Calculated properties

| Compound | Space group | Case | Method | Remark | Result | measured |
|---|---|---|---|---|---|---|
| CO2 | P42/mnm | at 6 GPa | HSE06+D3 | doubtful: two programs disagree under rVV10 | calculated smallest direct gap 9.263 eV; hole mass (harmonic mean over directions) 1.973 m_e | - |
| oxovanadium(V) phosphate | P4/nmm | - | TPSS | - | calculated smallest direct gap 1.867 eV | - |
| ZrTiO4 | C2/m | - | HSE06 | - | calculated smallest direct gap 4.981 eV | ZrTiO4 (alloy, Pbcn): band gap = 3.65 eV (diffuse reflectance at room temperature) |
| BaCF | C2/m | - | r2SCANh | - | calculated smallest direct gap 4.554 eV | - |
| silver tetrathioarsenate | Pmn21 | - | HSE06 | - | calculated smallest direct gap 1.718 eV | - |
| In6AlP7 | R3m | - | evGW@r2SCAN | - | calculated smallest direct gap 1.670 eV | - |
| Au3CuRb4O8 | Cm | at 1 GPa | r2SCAN | doubtful: two programs disagree under PBEsol | calculated smallest direct gap 0.991 eV | - |
| magnesium boronitride | P4/mmm | - | GW (G0W0 from HSE06) | - | calculated smallest direct gap 2.285 eV | - |
| Ga6ScAs7 | R3m | - | HSE06 | - | calculated smallest direct gap 1.395 eV | - |
| auric chloride | P21/c | -0.5% isotropic strain within the (001) plane | HSE06+D3 | - | calculated smallest direct gap 2.693 eV | - |
| SnSr2H8 | C2/m | +1% isotropic strain within the (001) plane | DD-r2SCANH | - | calculated smallest direct gap 4.421 eV | - |
| hexagonal La2O3 | P-3m1 | +4.5% shear strain between [1-100] and [0001] | DD-r2SCANH | - | calculated smallest direct gap 6.169 eV | La2O3 (C-form, Ia-3): optical gap = 5.6 eV (film, onset of strong absorption, UV absorption edge) |
| Ga2HgO2Se2 | P1 | - | HSE06 | - | calculated smallest direct gap 1.737 eV; hole mass (harmonic mean over directions) 1.142 m_e | - |
| SnP2O6F2 | P-3 | - | HSE06+D3(BJ) | - | calculated smallest direct gap 6.891 eV | - |
| Zr2SnSSe5 | Cm | +1.6% biaxial strain in the (001) plane | r2SCAN | doubtful: the gap is so narrow that the bands may be crossed or inverted | calculated smallest direct gap 0.474 eV | - |
| stannous selenide | R-3m | - | r2SCAN+rVV10 | - | calculated smallest direct gap 0.147 eV | SnSe (orthorhombic layered Pmcn, Pnma): smallest direct gap = 1.05 eV (300 K, polarised white-light reflection/transmission) |
| hexagonal InGaO3 | P63/mmc | +1.12% shear strain between [11-20] and [0001] | DD-r2SCANH | - | calculated smallest direct gap 4.356 eV | unstrained InGaO3 (β-Ga2O3 type, C2/m): band gap = 3.3 eV (approximate) |
| kesterite-type copper zinc tin sulphide | - | [110] axis strained by -3.6%, remaining dimensions unchanged | revM06 | - | calculated smallest direct gap 3.211 eV | - |
| HfSi2O6 | C222 | at 20 GPa | mBJ | - | calculated smallest direct gap 4.895 eV | - |
| C8H10P2 | P21/c | - | HISS | - | calculated smallest direct gap 4.952 eV | - |
| chalcopyrite-type CuPN2 | - | - | HSEsol | - | calculated smallest direct gap 3.701 eV; median energy of the optical transitions 9.973 eV | - |
| Li2WS4 | I-42m | - | optPBE-vdW | - | calculated smallest direct gap 2.183 eV | - |
| TiHf2S5Se | P3m1 | same cell size and shape as Hf2SnS5Se | r2SCAN+D3(BJ) | - | calculated smallest direct gap 0.384 eV | - |
| Ca3SrPo4 | Pm-3m | +1% isotropic strain within the (110) plane | HSE06 | - | calculated smallest direct gap 2.135 eV; median energy of the optical transitions 5.137 eV; energy relative to the unstrained cell 2.504 meV/atom; mean in-plane stress, positive in tension 0.580 GPa | - |